Simulation summary

compound & space group & system & functional & remark & result & experiment \\
\hline
rhombohedral Zn$_{6}$HgTe$_{7}$ & R3m & - & PET-OMAD-S (machine-learned potential) & - & shear modulus (Hill average) 20.28 GPa; Young's modulus (Hill average) 53.21 GPa; elastic constant C11 77.92 GPa; elastic constant C12 32.87 GPa; elastic constant C13 28.74 GPa; elastic constant C33 87.65 GPa & - \\
monoclinic ZrTi$_{6}$PtSi$_{8}$ & Pm & ε_[001] = +2.25%, uniaxial & optB88-vdW & - & density of states within about 0.4 eV of the Fermi level 0.523 states/eV per atom & - \\
cubic Zr$_{4}$Co$_{7}$Ge$_{6}$ & Im-3m & - & DFT-LDA & - & density 8.771 g/cm³; mean distance to the nearest neighbour 2.468 Å; lattice constant a 7.716 Å; mean distance from the Zr site to its 12 nearest neighbours 2.754 Å & - \\
hexagonal WMoSe$_{2}$Te$_{2}$ & P-6m2 & - & DFT-LDA & - & mean electron mass 0.70 m_e & - \\
Ge5SiN8 & R-3m & +2.25% biaxial strain in the (11-20) plane, other dimensions held & DFT (PBE) & - & computed smallest direct gap 1.487 eV & - \\
elpasolite caesium lithium yttrium chloride & Fm-3m & - & PBE0@PBE & - & computed smallest direct gap 7.312 eV & band gap = 7.5 eV (estimate from optical spectroscopy) \\
tetragonal Sr$_{2}$MoCrO$_{6}$ & P4/mmm & - & DFT-LDA & not the ground state & lattice constant a 3.869 Å; lattice constant c 7.636 Å; density 6.090 g/cm³; mean distance to the nearest neighbour 2.054 Å; shortest distance from Mo to its first shell of neighbours 1.930 Å; longest distance from Mo to its first shell of neighbours 1.934 Å & - \\
trigonal V$_{10}$BGe$_{6}$ & P-31m & - & DFT (PBE) & - & largest spin moment on one atom 0.000 μB & - \\
Pb2TiHfO6 & P4/mmm & - & DFT (PBEsol) & - & computed smallest direct gap 1.614 eV & - \\
tetragonal ScAu$_{2}$ & I4/mmm & - & PW91 & - & density of states within about 0.2 eV of the Fermi level 0.359 states/eV per atom; mean Fermi velocity 5.753 10⁵ m/s & - \\
monoclinic GeTi$_{2}$O$_{6}$ & C2 & - & r2SCAN meta-GGA & - & computed band gap 4.35 eV & - \\
rhombohedral ScGaO$_{3}$ & R32 & - & DFT (PBE) & - & mean electron mass 0.42 m_e & - \\